Computed values

Compound; Space group; Case; experiment; Theory; Remark; Result
Hf3Ni4Si4; Immm; -; -; r2SCAN; -; average DOS within approximately ±0.4 eV of the Fermi level 0.346 states/eV per atom
monoclinic BeAs2; C2/c; +1.6% biaxial strain in the (001) plane, other dimensions held; -; PBEsol; doubtful: the gap is so narrow that the bands may be inverted; electron effective mass m* 0.10 m0
TiAgSi2; P4/nmm; -; -; PBEsol; -; lowest zone-center optical phonon frequency (negative if imaginary) 36.39 cm-1
monoclinic Al5N2As2Sb; Cm; -; -; PBEsol; -; formation energy from the elements -0.48 eV atom⁻¹
RuO2; P42/mnm; -; -; AM05; -; average DOS within approximately ±0.2 eV of the Fermi level 0.604 states/eV per atom
Y2FeC; Immm; -; -; PBEsol; -; "lattice parameter a 3.499 angstrom; unit-cell edge length b 3.632 angstrom; c-axis lattice parameter 12.64 angstrom; volumetric mass density 5.081 g/cm3; avg. NN distance rNN 2.110 angstrom; smallest first-neighbour distance of iron 1.816 angstrom"
α-B; R-3m; +1.6% uniaxial strain along [11-20], other dimensions held; unstrained B (phase not stated): band gap = 1.45 eV; PBEsol; -; calculated band gap Eg 1.43 eV
tetragonal SrPdAl3; I4mm; -; -; r2SCAN+rVV10+SOC; -; calculated band gap Eg 0.00 eV
LiSr2RuO6; I4/m; -; -; N12; -; cell volume per atom 11.7 A^3/atom
RuYF6; R-3m; on the lattice of RuAuF6; -; WC; -; total magnetic moment per atom 0.12 μB/atom
monoclinic Zn4SeTe2S; Cm; -0.8% uniaxial strain along [001]; -; HSE06; -; "calculated smallest direct gap 1.868 eV; hole conductivity effective mass (directional harmonic mean) 0.330 m0; E_strained − E_unstrained 0.413 meV atom⁻¹; longitudinal stress in uniaxial tension (+) or compression (−) -0.577 GPa"
Ta4Nb3; P6/mmm; -; -; HSE06; -; calculated band gap Eg 0.00 eV
cubic Sr6SnO8; Fm-3m; -; -; rigid-ion Morse (force field); -; compression modulus 72 GPa
orthorhombic Ba2HfOS3; Immm; -; -; vdW-DF-cx; -; calculated band gap Eg 1.51 eV
monoclinic Cu2MnGeS2Te2; C2; -; -; SevenNet-l3i5 (machine-learned potential); -; compression modulus 64 GPa
chalcopyrite ZnGeAs2; I-42d; -; volume = 22.40 Å³/atom (diffraction); PBEsol; -; cell volume per atom 22.4 A^3/atom
trigonal In5AlP5Bi; P3m1; -; -; PBEsol; -; formation energy from the elements -0.15 eV atom⁻¹
rhombohedral KNa2YCl6; R3; +1.5% biaxial strain in the (0001) plane; -; HSE06; -; "lattice parameter a 7.261 angstrom; c-axis lattice parameter 19.24 angstrom; volumetric mass density 2.192 g/cm3; avg. NN distance rNN 2.728 angstrom; smallest first-neighbour distance of yttrium 2.651 angstrom; d_max from Y to its first coordination shell 2.654 angstrom"
beta-CuCNS; P63mc; -1.6% uniaxial strain along [1-100]; -; PBEsol; -; electron effective mass m* 0.76 m0
orthorhombic PbGe2SSe2; Imm2; at 6 GPa; -; LDA; -; cell volume per atom 20.7 A^3/atom
orthorhombic Sc2MnTeO8; Cmmm; spins alternating (001) planes; -; PBEsol+SOC; -; "largest local spin magnetic moment μ_spin 2.737 μB; maximum on-site orbital magnetic moment (absolute value) 0.027 μB"
orthorhombic Al5As3Se3; Pmm2; -; -; HSE06; -; d_max from As to its first coordination shell 2.467 angstrom
HfZrS2Te2; -; 2D form; -; r2SCAN; -; calculated band gap Eg 0.00 eV
triclinic HgGaCl4; P-1; +2.4% uniaxial strain along [100]; -; LDA; -; "E_strained − E_unstrained 1.085 meV atom⁻¹; longitudinal stress in uniaxial tension (+) or compression (−) 0.612 GPa"
monoclinic In2Te2S3; C2/m; -; -; HSE06+D3; doubtful: two programs disagree under rev-vdW-DF2; lattice parameter a 13.30 angstrom
orthorhombic HfZr2TiO8; C222; -3% biaxial strain in the (010) plane; -; PBEsol; -; "d_max from O to its first coordination shell 2.203 angstrom; strain perpendicular to the (010) plane 4.347 %"
tetragonal Ga7N2P5; I-4m2; +1.5% uniaxial strain along [001]; -; PBEsol; doubtful: the gap is so narrow that the bands may be inverted; electron effective mass m* 0.07 m0
monoclinic Mo2ReS4Se2; Cm; +0.75% biaxial strain in the (001) plane; -; rev-vdW-DF2; doubtful: the average over energy may be far from the value at the Fermi level itself, and can even change the other way; average DOS within approximately ±0.2 eV of the Fermi level 0.606 states/eV per atom
C16H4Cl4N4; P-1; -; -; LDA; doubtful; hole conductivity effective mass (directional harmonic mean) 1.480 m0
Sr3TeS6; C2/m; -; -; PBEsol; -; cell volume per atom 26.1 A^3/atom
rhombohedral MoCo3Si4; R3; -; -; HSE06; -; formation energy from the elements -0.22 eV atom⁻¹
tetragonal Cs5AuO2Se; P4/mmm; -; -; SCAN+rVV10; -; cell volume per atom 36.7 A^3/atom